{"compound": "As₂SSe₂", "space_group": "#166", "system": "(0001)-plane biaxial strain: -3%", "method": "DFT-LDA", "remark": "without LO-TO splitting", "highest Γ-point phonon frequency [cm-1]": 279}
{"compound": "CaMgZnAl", "space_group": "#216", "system": "at 1.5 gigapascals", "method": "r2SCAN meta-GGA", "unit-cell edge length a [Å]": 6.891, "calculated density [g/cm^3]": 3.182, "avg. NN distance rNN [Å]": 2.984, "d_min(Zn–first shell) [Å]": 2.984, "distance from zinc to the furthest atom in its first coordination sphere [Å]": 2.984, "change in cell volume [%]": -3.013}
{"compound": "K₂H₂S", "space_group": "#15", "method": "DFT (PBEsol)", "volume [Å³/atom]": 19.9}
{"compound": "L12 Pd₃Ag", "method": "DFT (PBEsol)", "volume [Å³/atom]": 15.0}
{"compound": "gallium orthotantalate", "space_group": "#65", "method": "DFT (PBEsol)", "calculated band-gap energy [eV]": 2.01, "measured": "GaTaO4 (P2/c): band gap 4.61 eV (powder, diffuse reflectance)"}
{"compound": "Pt₂SSe", "space_group": "#115", "method": "TM", "formation energy per atom [eV/atom]": -0.24}
{"compound": "MgThBr6", "space_group": "P-31m", "method": "r2SCAN+rVV10", "calculated band-gap energy [eV]": 3.95}
{"compound": "ScCu₃Al₂O₆", "space_group": "#164", "method": "SCAN", "calculated Eg^dir [eV]": 2.320}